r2SCAN+U with the gap of HSE06, with independent particles run on rhodonite (MnSiO3) (No. 2) finished: film k at 193 nm = 0.13, n (film, λ = 193 nm) = 2.00
Boltzmann equation in r2SCAN run on Cu3Ga3SiSe8 (No. 81) finished: anisotropy factor κ_lat(max)/κ_lat(min) at T = 300 K from the BTE with the r2SCAN meta-GGA = 1.13, worst-direction phonon thermal conductivity k_ph at 300 K (Boltzmann transport, r2SCAN) = 5.75 W/(m·K), mode-averaged phonon linewidth normalized by frequency at 300 K with the r2SCAN meta-GGA = 1.5 %, mean κ_lat at T = 300 K obtained by solving the phonon Boltzmann equation with r2SCAN force constants = 6.00 W/(m·K)
r²SCAN run on β-Nb2N (P-31m), (10-10) surface finished: E_surf = 2.9 J m-2
r²SCAN run on La6Ir2O (P21/c) finished: magnetic moment per atom = 0.0 Bohr magnetons per atom
r²SCAN run on Sr3Nb2O7 (No. 139) finished: bulk modulus K = 158 GPa
r2SCAN with independent particles and HSE06's gap, where absorption reaches 1 per μm run on CaSb2Te4 (No. 166) finished: photon energy at which the absorption coefficient reaches 1 μm⁻¹ = 0.74 eV
r²SCAN run on ScAlCO (No. 166), temperature: 300, carriers: holes, doping: 19 finished: hole mobility μ_h at 300 K along the second-highest-mobility axis (AMSET) = 184 cm²/Vs, relative contribution of polar optical phonons to hole scattering in the pure crystal at 300 K = 73 %, polar optical phonon scattering rate of holes in the pure crystal at 300 K = 18.4 per ps, μ_h (p = 10¹⁹ cm⁻³, 300 K, AMSET) = 90 cm²/Vs, AMSET-predicted p-type electrical conductivity at a carrier density of 10¹⁹ cm⁻³ and T = 300 K = 144 S/cm, AMSET best-axis power factor S²σ at optimal hole doping at 300 K = 31.0 μW/(cm K²)
r²SCAN run on Mg8In(301) slab (No. 139) finished: E_surf = 0.6 J m-2
Meep, on r2SCAN run on CaCd2 (No. 74) finished: extinction ratio of the wire-grid polariser at a wavelength of 365 nm = 14.2 dB, optical transmission through the wire-grid polarizer (WGP) at 365 nm = 58 %
Boltzmann equation in r2SCAN+rVV10 run on Cu2FeI4 (I-42m) (remark: without scattering by spins) finished: anisotropy factor κ_lat(max)/κ_lat(min) at T = 300 K from the BTE with the r2SCAN meta-GGA = 1.01, worst-direction phonon thermal conductivity k_ph at 300 K (Boltzmann transport, r2SCAN) = 2.14 W/(m·K), mean phonon thermal conductivity κ_ph at 300 K calculated using r2SCAN with van der Waals corrections = 2.15 W/(m·K)
r2SCAN+rVV10 run on Th2AsTe (No. 166) finished: heat of formation = -1.4 eV atom⁻¹
r²SCAN run on Zr6NiSb2 (No. 189) finished: magnetic moment per atom = 0.0 Bohr magnetons per atom
r²SCAN run on ScTaN2 (No. 194) finished: proportion of the positive part of the thermal expansion coefficient α at 300 K cancelled by phonons with Grüneisen parameter γ < 0, from the r2SCAN functional = 0.00 %, fully quasi-harmonic mean linear thermal expansivity at T = 300 K computed with r2SCAN = 5.5 10⁻⁶/K
r²SCAN run on Sc5ZrCo4 (No. 123) finished: magnetic moment per atom = 0.3 Bohr magnetons per atom
r²SCAN run on Dy4Ir7Ge6 (No. 229) (remark: 4f levels left out) finished: calculated band gap = 0.0 eV
Boltzmann equation in r2SCAN run on TlTmTe2 (No. 166) finished: r2SCAN BTE coherent share of κ_lat at 300 K = 7.21 %, anisotropy factor κ_lat(max)/κ_lat(min) at T = 300 K from the BTE with the r2SCAN meta-GGA = 1.33, worst-direction phonon thermal conductivity k_ph at 300 K (Boltzmann transport, r2SCAN) = 0.79 W/(m·K), average phonon broadening relative to mode frequency at 300 K from the BTE with the r2SCAN functional = 3.34 %, isotropic average of the lattice thermal conductivity at 300 K at the r2SCAN level = 0.966 W/(m·K)
r2SCAN+U run on Li3FeV4O12 (No. 5) (remark: without LO-TO splitting) finished: highest optical phonon frequency at Γ = 905 cm^-1
Boltzmann equation in the hybrid HSE06 run on rhombohedral LaAlO3 finished: proportion of lattice thermal conductivity due to interband phonon tunnelling at 300 K (Boltzmann transport, HSE06) = 7.80 %, ratio of maximum to minimum directional lattice thermal conductivity at 300 K from the Boltzmann transport equation with HSE06 = 1.29, lowest directional lattice thermal conductivity at 300 K from the Boltzmann transport equation with HSE06 = 8.38 W/(m·K), HSE06-BTE average phonon linewidth normalized by frequency at 300 K = 2.18 %, direction-averaged lattice thermal conductivity κ_lat at 300 K from the HSE06 phonon BTE = 9.19 W/(m·K), isotropically averaged κ_ph for 20 nm grains at 300 K at the HSE06 level = 6.14 W/(m·K); vs experimental value: thermal conductivity = 9 W/(m K) (295 K)
r²SCAN run on Y3Co2Ge3 (Cmcm) finished: magnetic moment per atom = 0.0 Bohr magnetons per atom
Boltzmann equation in the hybrid HSE06, with Cu's mass set to 197 run on CuSc5Se4 (No. 87), temperature: 300, grain: 20, mass of: Cu, mass: 197.0 finished: mean relative phonon linewidth at 300 K (BTE, HSE06, one element's mass changed) = 0.82 %, coherence fraction κ_C/κ_L at 300 K (HSE06 phonon BTE, one element's mass changed) = 2.35 %, four-phonon scattering fraction for heat-carrying phonons at 300 K (BTE, HSE06, one element's mass changed) = 8.5 %, phonon mean free path at 50% cumulative lattice thermal conductivity at 300 K (BTE, HSE06, one element's mass changed) = 25.2 nm
r2SCAN, for the best-conducting or the mean polarisation run on La3SnTe2 (No. 15) finished: ħω_p of the lowest plasmon (most conductive polarisation or polarisation average) = 0.87 eV
r2SCAN with the coupling to phonons run on Nd4SbTe3 (No. 139) finished: γ (r2SCAN) = 12.15 mJ/(mol K²)
a photodiode's simulation (drift-diffusion, with HSE06's gap and AMSET on r2SCAN's bands) run on SrLuCuS3 (No. 63) finished: efficiency-bandwidth product = 0.00 GHz
r2SCAN+rVV10 run on Ba3Te2O9 (P63/mmc) finished: bulk modulus K = 81 GPa
r²SCAN run on Ho2Pt5Si2 (No. 123) finished: shear modulus = 61 GPa, Young's modulus (Y) = 163 GPa
r2SCAN+U run on spinel MnO2 finished: shear modulus = 76 GPa, Young's modulus (Y) = 185 GPa
phonons alone in PBEsol, at 300 K run on ThCr2Si2-type SmNi2As2 finished: electron mean free path λ (300 K) = 6.2 nm
r2SCAN with the gap of G₀W₀@r2SCAN, with independent particles run on K2Mg2Si2O7 (No. 162), gap: G0W0 finished: maximum principal long-wavelength index of refraction = 1.60, Wemple–DiDomenico oscillator energy = 15.8 eV
Meep, on r2SCAN run on CsHg2Tl9 (I41/amd) finished: photomask dense-line image contrast = 94.8 %, two-pitch best-focus delta of the mask = 19.1 nm
r²SCAN run on D0a NbNi3(021) slab, spin polarisation off finished: WF = 4.7 eV
r²SCAN run on AlB2-type ZrB2 (P6/mmm) finished: heat of formation = -1.1 eV atom⁻¹; vs experimental value: formation enthalpy = -326.8 kJ/mol, or -1.129 eV/atom (298 K, fluorine bomb calorimetry)
r²SCAN run on CaCdZn2O4(114) slab (No. 121) finished: E_surf = 1.1 J m-2